Zr$_{3}$RuCd$_{2}$ intermetallic (No. 123); r2SCAN-L; DOS near E$_{F}$ (about ±0.2 eV): 0.857 states/eV per atom
bcc molybdenum, under biaxial strain of +0.8% in the (111) plane; DFT-PBEsol; DOS near E$_{F}$ (about ±0.2 eV): 0.620 states/eV per atom; average band velocity magnitude at E$_{F}$: 7.948 10⁵ m/s; orientationally averaged unscreened plasma frequency: 8.732 eV; in-plane Drude plasma frequency: 8.734 eV; intraband plasma frequency ω$_{p}$ (E ∥ c): 8.726 eV; direction-averaged ρλ: 5.936 10⁻¹⁶ Ω m² [lab value: Mo (Im-3m): product of resistivity and mean free path = 6.2 10⁻¹⁶ Ω m² (film, 295 K, by Fuchs' model, Fuchs-Sondheimer fit of resistivity against thickness); unstrained Mo (Im-3m): plasma energy = 7.2 eV (295 K, Drude fit), plasma energy = 5.78 eV (from infrared Drude fit, optical)]
NaZr$_{2}$BiTe$_{2}$ (sodium zirconium bismuth telluride) (No. 166), P = 4.5 GPa; DFT-HSE06; DOS near E$_{F}$ (about ±0.2 eV): 0.294 states/eV per atom
TaNb$_{2}$Mo intermetallic (No. 71), at the lattice parameters of HfNb$_{2}$Mo; HSE12s; DOS near E$_{F}$ (about ±0.2 eV): 0.866 states/eV per atom; average band velocity magnitude at E$_{F}$: 4.924 10⁵ m/s